Task: estimate the MACE-MPA-0 (machine-learned potential) result for ordered Ta₀.₂₅Nb₀.₇₅CrB₂ (Cm, no. 8).
Answer: volume 10.0 Å³/atom

Q: What does MACE-MPA-0 (machine-learned potential) give for UTcC₂ (Pnma, no. 62)?
A: The volume is 12.3 Å³/atom.

Task: estimate the DFT-r2SCAN result for ordered Hf₃.₅Zr₀.₅C₂SO (Pm, no. 6).
Answer: volume 13.6 Å³/atom

Q: What does MACE-MPA-0 (machine-learned potential) give for Al₃B₂P₅ (Imm2, no. 44)?
A: The volume is 16.9 Å³/atom.

Task: estimate the PET-OMAD-S (machine-learned potential) result for Cs₃La₃TeS₅ (Cm, no. 8).
Answer: volume 33.1 Å³/atom

Q: What does PET-MAD-S 1.6 (machine-learned potential) give for ordered W₁.₅Mo₁.₅Al (R32, no. 155)?
A: The volume is 15.3 Å³/atom.

Q: What does EAM (force field) give for PdPt₂Al (P4/mmm, no. 123)?
A: The volume is 14.9 Å³/atom.

Q: What does DFT-r2SCAN give for BaPd₂Sn₂ (P4/nmm, no. 129)?
A: The volume is 24.5 Å³/atom.

Task: estimate the DFT-r2SCAN result for BeCu₂GeS₄ (C2, no. 5).
Answer: volume 17.1 Å³/atom

Task: estimate the DFT-PBEsol result for ErCu2In (Fm-3m).
Answer: volume 17.4 Å³/atom
Experimentally, ErCu2In (Fm-3m) has a volume of 17.58 Å³/atom (diffraction).

Q: What does DFT-r2SCAN give for Sr2Te5Se (Cmm2)?
A: The volume is 32.9 Å³/atom.

Q: What does DFT-HSE06 give for Mg₁₅Rh₃CuHg₂ (C2/m, no. 12)?
A: The volume is 19.9 Å³/atom.